First-principles data

Calculations on hexagonal K3Ta3O6(BO3)2 [P-62m, #189] with HSE06 yield an energy of formation of -2.7 eV/atom. Calculations on TiNbCu [P4/nmm] with r2SCAN yield a volume of 15 Å³/atom. With r2SCAN, we obtain for the (10-10) facet of trigonal magnesium ditantalate [P321, #150] a surface energy of 1.3 J/m2. With r2SCAN, we obtain for ScMo [P4/nmm] a density of 5.99 g/cm³, an energy above competing phases of 19 meV/atom, a cohesive energy of 4.81 eV/atom and a states at Fermi level of 0.68 per eV per atom. With the study of a defect (r2SCAN, against HSE06's band edges), we obtain for Fe on Al's site in SrAl4O7 [C2/c] a defect's formation energy in mid-gap, under the growth that favours it of 0.52 eV. Calculations on tetragonal AgZn2AlTe4 [I-42m, #121] with r2SCAN+rVV10 yield an elongation of the equilibrium shape of 1, a flatness of the equilibrium shape of 1.023, a share of the equilibrium shape on its main form of face of 52 %, a mean surface energy of the equilibrium shape of 0.45 J/m², a formation energy of a 5 nm particle of -0.353 eV per atom and a sphericity of the equilibrium shape of 0.93. Calculations on cubic Ca6HfO8 [Fm-3m, #225] with HSE06 yield a computed least direct gap of 5.85 eV. With r2SCAN, we obtain for α-hafnium metal (remark: −4.12 eV and −3.10 eV on other faces) an adsorption energy of N by r2SCAN of -3.30 eV. Calculations on the (13-1) facet of monoclinic Ni7Pt5 [P2, #3] with r2SCAN (remark: on the second side of (13−1), nearest to Pt) yield a barrier to splitting adsorbed H2S in r2SCAN of 0.08 eV and a transition-state energy for splitting H2S in r2SCAN of -0.639 eV. Calculations on hexagonal Sr3GaN3 [P6_3/m, #176] with r2SCAN yield a net moment of 0.0 μB/atom. Calculations on La8TiIr24Ga15 [Cmm2] with r2SCAN yield a density of 13.32 g/cm³, an energy above competing phases of 13 meV/atom, a cohesive energy of 5.96 eV/atom and a states at Fermi level of 0.56 per eV per atom. With r2SCAN, we obtain for NiCd [P4/mmm] a bulk modulus of 131 GPa. Calculations on monoclinic samarium orthoniobate [C2/c, #15] with r2SCAN yield an energy of formation of -3.4 eV/atom. With HSE06, we obtain for triclinic Pb7Ni8SiI8O48 [P1, #1] (remark: the magnetic order is undecided) a net moment of 0.0 μB/atom. With r2SCAN+rVV10, we obtain for monoclinic potassamide [P2_1/m, #11] a volume of 13 Å³/atom. In the lab, it shows a volume of 13.86 Å³/atom (diffraction). Calculations on a neutral Se vacancy in AgZn2GaSe4 [I-42m] with r2SCAN yield a change of the net moment by a vacancy of 0.00 μB.